Computed values

At the DFT-HSE06 level, Dy$_4$Se$_7$ (Pc, no. 7) (remark: 4f levels left out) shows a calculated electronic band gap of 0.00 eV. At the DFT-HSE06 level, HgBeSe$_2$ (Pna2$_1$, no. 33) shows a calculated electronic band gap of 1.96 eV. At the DFT-r2SCAN level, La$_8$Ir$_{24}$Ga$_{15}$As (Cmm2, no. 35) shows a calculated electronic band gap of 0.00 eV. According to DFT-HSE06, Na2Te2O7 (Imma) has a calculated electronic band gap of 2.75 eV. According to DFT-HSE06, Mg$_4$CdSe$_5$ (R3m, no. 160) has a calculated electronic band gap of 2.69 eV. At the r²SCAN+rVV10 level, LiVMoO$_6$ (Cm, no. 8) shows a calculated electronic band gap of 3.05 eV. According to DD-RSH-CAM with spin-orbit coupling, BaSiN$_2$ (Cmce, no. 64) has a calculated electronic band gap of 4.80 eV. Experimentally, it has a band gap of 4.1 eV (powder, diffuse reflectance). According to DFT-r2SCAN, FeRu (Pmma) (no spin) has a calculated electronic band gap of 0.00 eV. At the DD-r²SCANH with spin-orbit coupling level, Na$_3$Ag$_3$W$_2$O$_6$F$_6$ (R$\bar{3}$, no. 148) shows a calculated electronic band gap of 5.35 eV. At the DFT-HSE06 level, BeSiAsP (Cc, no. 9) shows a calculated electronic band gap of 1.69 eV. According to r²SCAN+U, Ba$_{16}$LaMn$_7$O$_{32}$ (C2/m, no. 12) has a calculated electronic band gap of 0.18 eV. According to DFT-HSE06, MgCdSn$_2$Sb$_4$ (I$\bar{4}$, no. 82) has a calculated electronic band gap of 0.65 eV. According to G0W0 with spin-orbit coupling, MgHg2Se3 (Imm2) has a calculated electronic band gap of 0.96 eV. At the DFT-r2SCAN level, LuOs$_3$B$_2$ (P6/mmm, no. 191) shows a calculated electronic band gap of 0.00 eV. Measurements on LuOs3B2 (P6/mmm) find a band gap of 0 eV (CaCu5 type, a metal, no gap). According to DFT-r2SCAN, Mn$_9$Co$_8$Al$_{18}$As (C2/m, no. 12) has a calculated electronic band gap of 0.00 eV. According to DFT-HSE06, RbYBr$_4$ (C2/c, no. 15) has a calculated electronic band gap of 5.15 eV. At the DFT-HSE06 level, potassium tetratitanate (C2/m, no. 12) shows a calculated electronic band gap of 4.82 eV. Experimentally, K2Ti4O9 (C2/m) has a band gap of 3.54 eV (optical absorption edge). According to DFT-HSE06, Ag2ZnGeTe3S (Cm) has a calculated electronic band gap of 0.50 eV. According to DFT-HSE06, Ba$_2$OTe (P4/nmm, no. 129) has a calculated electronic band gap of 1.29 eV. In the lab, Ba2OTe (P4/nmm) shows an optical gap of 2.93 eV (for light polarised perpendicular to c, at an unstated temperature, by optical absorption, on a thin flake of a single crystal). According to HSEsol, vysotskite (PdS) (P42/m) has a calculated electronic band gap of 0.88 eV. Measurements on it find a band gap of 1.6 eV (approximate, n-type). According to r²SCAN0, Ba2Hf7O16 (R-3) has a calculated electronic band gap of 6.79 eV. At the an optimally tuned hybrid with spin-orbit coupling level, lithium thioantimonate (Pmn2$_1$, no. 31) shows a calculated electronic band gap of 4.38 eV. At the DFT-HSE06 level, Zn$_7$TiTa$_8$O$_{28}$ (P1, no. 1) shows a calculated electronic band gap of 0.22 eV. According to HSEsol, Be$_{26}$PdSe$_{27}$ (F$\bar{4}$3m, no. 216) has a calculated electronic band gap of 0.00 eV. At the DFT-PBEsol level, Sc$_2$MgN (P6$_3$/mmc, no. 194) shows a calculated electronic band gap of 0.00 eV. At the G0W0 with spin-orbit coupling level, YSb$_3$Te$_6$ (P2$_1$/m, no. 11) shows a calculated electronic band gap of 0.62 eV. According to DFT-HSE06, Mg$_8$Hg$_3$OsS$_{12}$ (P1, no. 1) has a calculated electronic band gap of 1.22 eV. According to G0W0 with spin-orbit coupling, Mg$_2$Ga$_2$O$_5$ (Ima2, no. 46) has a calculated electronic band gap of 4.68 eV. At the DD-r²SCANH with spin-orbit coupling level, RbH$_2$I$_3$O$_9$ (P1, no. 1) shows a calculated electronic band gap of 5.82 eV. At the DFT-HSE06 level, cadmium uranate (Cmmm, no. 65) shows a calculated electronic band gap of 3.86 eV. At the DFT-r2SCAN level, Co$_8$Al$_{20}$O (P$\bar{6}$m2, no. 187) (spin polarization neglected) shows a calculated electronic band gap of 0.00 eV. At the DFT-HSE06 level, LiIn(CO$_3$)$_2$ (R$\bar{3}$, no. 148) shows a calculated electronic band gap of 5.41 eV.